CoFe3 [P4/mmm], (110) surface, 5.9 Å film / DFT-PBEsol / vacuum work function: 4.9 eV
ordered Ta<sub>0.25</sub>Nb<sub>0.75</sub>P [Cm] / DFT-PBEsol / average bond length from Nb to its 6 closest atoms: 2.521 angstrom
SnLi<sub>2</sub>N<sub>2</sub>(11-20) surface [P-3m1], 9.8 Å thick film / revPBE+D3(BJ) / ionization energy: 4.2 eV
ordered Zr<sub>0.5</sub>Ti<sub>0.5</sub>N(110) surface [P4/mmm], 8.9 Å thick film / DFT-r2SCAN (remark: doubtful: it includes the strain energy of another functional's geometry) / surface energy γ: 1.5 J/m^2
wurtzite AlN [P63mc], (10-10) surface, 8.1 Å film / DFT-PBEsol / ionization energy: 5.7 eV; vs observed: AlN (P63mc): ionisation energy 9.5 eV (air-exposed epitaxial film, unchanged after sputter and anneal, synchrotron ARUPS)
In3GaTe4 [I-42m], Al substituting for Ga, 1 in 4 / DFT-r2SCAN / lattice parameter along the a axis: 8.582 angstrom / cell parameter along the c axis: 7.007 angstrom / average distance from the dopant site to its 4 nearest neighbors: 2.653 angstrom / per-atom volume change ΔV/V<sub>0</sub>: 0.153 %
ordered PbS<sub>0.5</sub>Se<sub>0.5</sub> [P4/mmm], As<sub>S</sub> defect, 25% As-doped / MS2 / calculated HOMO-LUMO energy gap ΔE<sub>HL</sub>: 0.000 eV
ε-indium(II) selenide, freestanding sheet, thickness of 3 layers / optB88-vdW / energy of cleavage: 0.3 J/m^2
ZnSn<sub>5</sub>O<sub>6</sub> [Pm] / r2SCAN+D3(BJ) / heat of formation: -1.4 eV atom⁻¹
ordered Cd<sub>0.5</sub>Zn<sub>0.5</sub>Te(11-20) surface [P3m1], 6.6 Å thick film / PET-OMAD-S (machine-learned potential) / surface energy γ: 0.2 J/m^2
SnC (tin monocarbide) [P6<sub>3</sub>mc], Va<sub>Sn</sub><sup>0</sup> defect (site 2 of 2), C-rich environment, 32 atoms per supercell / revPBE+D3(BJ) (remark: doubtful: it includes the strain energy of another functional's geometry) / energy of formation: 7.6 eV
Ti<sub>4</sub>GaC<sub>2</sub>Bi [P-6m2], Va<sub>Ga</sub><sup>0</sup> defect, 32 atoms per supercell, pure elements as reference / DFT-PBE (remark: doubtful) / energy of formation: 2.5 eV
YLuO<sub>3</sub> [P2/m] / vdW-DF (remark: doubtful: it includes the strain energy of another functional's geometry) / heat of formation: -3.8 eV atom⁻¹
Au (gold) [Fm-3m], (001) face, 10.2 Å thick film / LDA (VWN) (remark: doubtful: it includes the strain energy of another functional's geometry) / surface energy γ: 1.4 J/m^2; vs observed: Au (Fm-3m): mean surface energy 1.39 J/m² (at the melting point)
TaSi [Fm-3m] / DFT-PBEsol / average DOS within approximately ±0.4 eV of the Fermi level: 0.600 states/eV per atom
CsRb4Ca2As3 [I4/mmm] / DFT-r2SCAN / heat of formation: -0.7 eV atom⁻¹
ordered In<sub>0.5</sub>Sc<sub>0.5</sub>N [Cm], N<sub>i</sub><sup>0</sup> defect, 36-atom simulation cell / DFT-r2SCAN / net spin magnetisation per cell: 1 Bohr magnetons / largest on-site spin moment: 0.190 Bohr magnetons
Ga3AlAs4 [P3m1], neutral As vacancy (site 4 of 4), 32-atom cell, from the pure elements / DFT-r2SCAN / energy of formation: 3.5 eV
ordered PdNiGe<sub>0.5</sub>Si<sub>1.5</sub> [Pm], Va<sub>Si</sub><sup>0</sup> defect (site 3 of 3), 32-atom simulation cell / DFT-r2SCAN / average DOS within approximately ±0.4 eV of the Fermi level: 0.258 states/eV per atom
BaPtSi3 [I4mm], (100) surface, 8.8 Å film / PET-OMAD-S (machine-learned potential) / surface energy γ: 0.9 J/m^2
ordered AlAs<sub>0.875</sub>Sb<sub>0.125</sub> [Pm], Sb<sub>As</sub><sup>0</sup> defect (site 6 of 7), 32 atoms per supercell, pure elements as reference / TPSS (remark: doubtful: it includes the strain energy of another functional's geometry) / energy of formation: 1.0 eV
Sb<sub>2</sub>Te<sub>3</sub> (antimony tritelluride) [R-3m] / CHGNet 0.3.0+D3(BJ) (machine-learned potential) / volume per atom: 32 Å3/atom; vs observed: volume 31.97 Å³/atom (302 K, diffraction)
Al<sub>4</sub>CuPt<sub>3</sub> [R3], Au<sub>Cu</sub> defect, site fraction 1/4 / DFT-r2SCAN / ΔE<sub>sub</sub>: -0.1 eV
ordered In<sub>0.75</sub>Ga<sub>0.25</sub>Sb [P-43m] / DFT (LDA) / heat of formation: -0.1 eV atom⁻¹